Calculated properties

r²SCAN+rVV10 run on Ag2Al2Te3S [C2] finished: incompressibility = 52 GPa
r²SCAN run on sodium lutetium chloride NaLuCl4 [Pbcn] finished: incompressibility = 19 GPa
r²SCAN run on intermetallic Sc36Co13In5 [C2/m] finished: incompressibility = 74 GPa
r²SCAN run on ZnGeAsP [I2_12_12_1] finished: incompressibility = 77 GPa
r²SCAN run on intermetallic HfNb2Re [Immm] finished: incompressibility = 191 GPa
r²SCAN+rVV10 run on Y2AsS [R-3m] finished: incompressibility = 91 GPa
r²SCAN run on NaBaAlH6 [P21/c] finished: incompressibility = 30 GPa
r²SCAN+rVV10 run on Sr3Si2As4 [C2/c] finished: incompressibility = 48 GPa
r²SCAN run on potassium metaarsenate (KAsO3) [P-1] finished: incompressibility = 23 GPa
r²SCAN+rVV10 run on manganese chromite (MnCr2O4) [Fd-3m] finished: incompressibility = 194 GPa; vs experiment: bulk modulus 199.2 GPa (powder, synchrotron XRD in diamond-anvil cell to 9 GPa)
r²SCAN run on sodium aluminum carbonate hydroxide (NaAl(CO3)(OH)2) [Imma] finished: incompressibility = 61 GPa
r²SCAN run on barium zinc iridium oxide Ba3ZnIr2O9 [P6_3/mmc] finished: incompressibility = 125 GPa
r²SCAN run on gallium titanium oxide Ga2TiO5 [Cmcm] finished: incompressibility = 188 GPa
r²SCAN run on Hf5CSb3 [P6_3/mcm] finished: incompressibility = 130 GPa
r²SCAN+rVV10 run on Sr2Ca2P2O [I4/mmm] finished: incompressibility = 63 GPa
r²SCAN run on molybdenum chromium phosphide MoCrP2 [P6_3/mmc] finished: incompressibility = 137 GPa
r²SCAN run on Sc2GeS [R-3m] finished: incompressibility = 86 GPa
r²SCAN+rVV10 run on Sc2SiSe [R-3m] finished: incompressibility = 82 GPa
r²SCAN run on intermetallic LaAg2Al3 [P6/mmm] finished: incompressibility = 90 GPa
r²SCAN run on barium tantalum nitride Ba2TaN3 [C2/c] finished: incompressibility = 66 GPa
r²SCAN run on gallium-I finished: incompressibility = 64 GPa; vs experiment: bulk modulus 57 GPa (298 K)
r²SCAN run on yttrium ruthenium oxide Y5Ru2O12 [C2/m] finished: incompressibility = 167 GPa
r²SCAN run on Sc5C2Cl9 [P-1] finished: incompressibility = 30 GPa
GGA-PBEsol run on Zr2VAl3 [R-3m] finished: incompressibility = 123 GPa